BaMn2Sb2 (#139) by HSEsol -> volume 27.8 Å3/atom
alpha-strontium by MS2 -> lattice parameter a 6.008 Å; vs observed: a = 6.085 Å (α, fcc)
hexavanadium tridecaoxide (#12) by r²SCAN0 -> C33 296 GPa, C44 66.0 GPa, C66 58.9 GPa
stibnite antimony trisulfide by BEEF-vdW -> bulk modulus K 17 GPa; vs observed: bulk modulus 26.9 GPa
niobium iron antimonide (#216) by r²SCAN -> lattice parameter a 5.924 Å; vs observed: a = 5.95 Å (half-Heusler)
andradite (Ca3Fe2Si3O12) by optB86b-vdW -> polycrystalline shear modulus G 79.9 GPa, E_iso 203 GPa, isotropic Poisson ratio ν 0.268, C11 262 GPa, C12 87.4 GPa, C13 87.4 GPa; vs observed: shear modulus 90 GPa (andradite, garnet, single crystal, 298 K, 96 mol% andradite), C11 289 GPa (andradite, garnet, single crystal, 298 K, 96 mol% andradite), C12 92 GPa (andradite, garnet, single crystal, 298 K, 96 mol% andradite)
tellurium tetraiodide (#141) by GGA-PBEsol -> lattice parameter a 16.800 Å, c-axis lattice parameter 11.666 Å; vs observed: a = 16.12, c = 11.2 Å (tetragonal, X-ray diffraction)
rhodium silicide (#14) by OFR2 -> lattice parameter a 4.552 Å, unit-cell edge length b 4.559 Å, c-axis lattice parameter 5.584 Å, beta 114.73 degrees; vs observed: a = 4.589, b = 4.573, c = 5.524 Å (powder, on the paper's own axes)
K2Sn2S5 (C2/c) by GGA-PBEsol -> volume 26.2 Å3/atom
D023 hafnium trialuminide by HSEsol -> volume 16.7 Å3/atom
B3 aluminum antimonide by PBE+D3 (remark: without LO-TO splitting) -> maximum zone-center phonon frequency (no LO-TO splitting) 316 cm-1; vs observed: highest zone-centre phonon 319 cm⁻¹ (infrared reststrahlen reflectivity)
CsCl-type CsBr (Pm-3m) by HSEsol (remark: of the electrons alone, at long wavelengths) -> index of refraction (n) 1.73, birefringence magnitude 0.000; vs observed: refractive index 1.66
B2 TmZn by HSE06+D3 -> polycrystalline shear modulus G 46.6 GPa, E_iso 116 GPa, isotropic Poisson ratio ν 0.243, C11 112 GPa, C12 56.9 GPa, C13 56.9 GPa; vs observed: shear modulus 38.1 GPa (single crystal, 300 K, Hill average of measured single-crystal elastic constants), Young's modulus 97 GPa (single crystal, 300 K, Hill average of measured single-crystal elastic constants), Poisson's ratio 0.27 (single crystal, 300 K, Hill average of measured single-crystal elastic constants), C11 103.03 GPa (300 K), C12 55.23 GPa (300 K)
NbRh3 (#221) by vdW-DF-cx -> C33 440 GPa, C44 200 GPa, C66 200 GPa
CsCl-type nickel monoaluminide by AM05 -> polycrystalline shear modulus G 82.2 GPa, E_iso 213 GPa, isotropic Poisson ratio ν 0.297, C11 230 GPa, C12 148 GPa, C13 148 GPa; vs observed: shear modulus 71.5 GPa (polycrystal, 295 K), Young's modulus 206 GPa (B2), Poisson's ratio 0.31 (CsCl type (B2)), C11 211.5 GPa (B2), C12 143 GPa (B2, single crystal, 298 K)
cobalt triantimonide skutterudite by r²SCANh -> formation energy from the elements -0.11 eV/atom; vs observed: formation enthalpy -15 kcal/mol (298 K)
Na3Sn2ClF6 (#167) by r²SCAN0 -> calculated direct gap Eg^dir 5.47 eV
cubic Laves phase GdPt2 by revPBE+D3 -> formation energy from the elements -1.09 eV/atom; vs observed: formation enthalpy -1.036 eV/atom (powder, direct synthesis calorimetry)
TlAsSe2 (#14) by AM05 -> lattice parameter a 6.295 Å, unit-cell edge length b 23.885 Å, c-axis lattice parameter 12.540 Å, beta 109.83 degrees
FeCr2O4 (Fd-3m) by HSE06+D3 (remark: D3 may have made this false) -> volume 10.3 Å3/atom; vs observed: volume 10.50 Å³/atom (diffraction)
SnP2S6 (R3), on the r2SCAN+rVV10 structure by G0W0@r²SCAN, plus r²SCAN's shift by spin-orbit coupling -> calculated direct gap Eg^dir 2.67 eV
Ta4AlC3 MAX phase by LAK -> polycrystalline shear modulus G 160 GPa, E_iso 394 GPa, isotropic Poisson ratio ν 0.233, C11 459 GPa, C12 157 GPa, C13 148 GPa; vs observed: shear modulus 132 GPa, Young's modulus 324 GPa, Poisson's ratio 0.23 (β)
hexagonal lanthanum bromide by LAK -> volume 32.8 Å3/atom; vs observed: volume 30.98 Å³/atom (diffraction)
rubidium tetrachloroaurate (#15) by r²SCAN -> volume 29.8 Å3/atom; vs observed: volume 29.33 Å³/atom (diffraction)